With AM05, we obtain for MgCdSc₈Zr₂ (I4/mmm, No. 139) (+0.8% (110) biaxial strain) a near-Fermi-level density of states (DOS, window half-width ≈ 0.4 eV) of 1.476 states/eV per atom.
Calculations on CuSn (P21/m) with optPBE-vdW yield a formation energy per atom of 0.05 eV atom⁻¹.
With r²SCAN, we obtain for Y2ZrP3 (I4/mmm) a mass density of 4.725 g/cm^3, a nearest-neighbor distance averaged over all atoms of 2.717 Å, a cell parameter a of 3.919 Å, a lattice parameter c of 16.57 Å and a mean bond length between the P site and its 6 nearest neighbours of 2.768 Å.
Calculations on RbScTe₂ (R3̄m, No. 166) with WC yield a directional harmonic mean hole mass ⟨1/m_h*⟩⁻¹ of 0.284 mₑ.
In the lab, RuO2 (P42/mnm) shows a volume of 10.45 Å³/atom (diffraction). With GGA-PBEsol, we obtain for RuO₂ (Pa3̄, No. 205) a volume of 9.3 Å3/atom.
With LC-ωPBE, we obtain for full-Heusler NbFe2Al (Fm-3m) (+1% biaxial strain in the (110) plane) a calculated smallest direct gap of 5.551 eV, a total energy per atom referenced to zero strain of 4.163 meV per atom and an average in-plane stress (tensile positive) of 6.009 GPa.
Calculations on Zn₂AlGa₃O₈ (R3̄m, No. 166) with SevenNet-0 (machine-learned potential) yield a volume of 10.5 Å3/atom.
With HSE, we obtain for PbGe₃ (Cmcm, No. 63) (using the SnGe₃ cell parameters) a calculated band gap E_g of 0.00 eV.
With r²SCAN, we obtain for Ag₂Hf₂NbPO₁₀ (C2, No. 5) a volume of 14.2 Å3/atom.
Calculations on HfTa₃CN₃ (P3m1, No. 156) with GGA-PBEsol yield a volume of 10.8 Å3/atom.
Calculations on YInGa2N4 (I-4) with PET-MAD-S 1.6 (machine-learned potential) yield a formation energy per atom of -0.72 eV atom⁻¹.
With r²SCAN, we obtain for Na₂Li₄PSb (Pmm2, No. 25) a lowest q = 0 optical phonon frequency ν_opt (minus sign if imaginary) of 80.72 1/cm.
Calculations on Hf₃TiPd₂ (P4mm, No. 99) (biaxially strained by -2.4% in the (001) plane, cell otherwise fixed) with r²SCAN yield a lowest q = 0 optical phonon frequency ν_opt (minus sign if imaginary) of 68.75 1/cm.
Calculations on RbPtO₆I (P312, No. 149) with GGA-PBEsol (remark: doubtful) yield an electron effective mass of 1.18 mₑ.
With r²SCAN+D3(BJ), we obtain for Li₂InAlSe₂S₂ (C2, No. 5) a mean high-frequency relative permittivity of 4.706 and a zero-frequency electronic refractive index (directional average) of 2.169.
Calculations on YCoIrGe₂ (I4̄m2, No. 119) with r²SCAN-L yield a formation energy per atom of -0.65 eV atom⁻¹.
Calculations on MgGa₂O₄ (Cmcm, No. 63) (using the MgAl₂O₄ cell parameters) with HSE yield a calculated smallest direct gap of 5.962 eV.
Calculations on marcasite-type FeSe2 (Pnnm) with PET-OMAD-S (machine-learned potential) (remark: without LO-TO splitting) yield a maximum zone-center phonon frequency (no LO-TO splitting) of 304 1/cm.
With optB88-vdW, we obtain for Ba₂MgRh (R3m, No. 160) a volume of 38.1 Å3/atom.
Calculations on Sc₂Ge (P3̄m1, No. 164) with r²SCAN+D3(BJ) yield a near-Fermi-level density of states (DOS, window half-width ≈ 0.2 eV) of 0.994 states/eV per atom and a mean magnitude of the group velocity on the Fermi surface of 2.075 10⁵ m/s.
With GGA-PBEsol, we obtain for MoP₄ (C2/m, No. 12) a volume of 16.0 Å3/atom.
Calculations on Mg₃CdTeS₃ (R3m, No. 160) (+0.5% [112̄0] uniaxial strain) with SCAN+rVV10 yield a calculated smallest direct gap of 2.074 eV.
With SevenNet-0 (machine-learned potential), we obtain for MgCdZn₂Te₄ (P4̄2m, No. 111) a Hill shear modulus of 12.12 GPa, a Young's modulus (Voigt–Reuss–Hill average) of 32.85 GPa, a single-crystal elastic constant C11 of 47.71 GPa, a single-crystal elastic constant C12 of 32.34 GPa, a single-crystal elastic constant C13 of 32.70 GPa and a single-crystal elastic constant C33 of 48.81 GPa.
With HISS, we obtain for TaV₃Ge₂C₂ (P3m1, No. 156) a near-Fermi-level density of states (DOS, window half-width ≈ 0.2 eV) of 0.282 states/eV per atom.
Calculations on Zr2AgGa (P4/mmm) with SOGGA yield a lowest q = 0 optical phonon frequency ν_opt (minus sign if imaginary) of 111.5 1/cm.
With LAK, we obtain for CaAgLaGa (F4̄3m, No. 216) a volume of 27.6 Å3/atom.
Calculations on YHfTaO₆ (P4₂nm, No. 102) with GGA-PBEsol yield a Debye characteristic temperature from elastic data of 479.4 K.
Calculations on AuGaTe₂ (P1, No. 1) (biaxially strained by +1% in the (001) plane, cell otherwise fixed) with r²SCAN+D3(BJ) (remark: without LO-TO splitting) yield a maximum zone-center phonon frequency (no LO-TO splitting) of 239 1/cm.
With GGA-PBEsol, we obtain for Sc₃Ru₂Au (P4/mmm, No. 123) a volume of 16.8 Å3/atom.
With r²SCANh, we obtain for Ga₃As₂Sb (P3m1, No. 156) a calculated smallest direct gap of 0.384 eV.
Calculations on Mo₂Al₃ (C2/m, No. 12) with r²SCAN+SOC yield a formation energy per atom of -0.22 eV atom⁻¹.
Measurements on unstrained CoB (Pnma) find a band gap of 0 eV (a metal, no gap). With HSEsol, we obtain for CoB (Pnma) (-3% biaxial strain in the (010) plane) a calculated band gap E_g of 0.00 eV.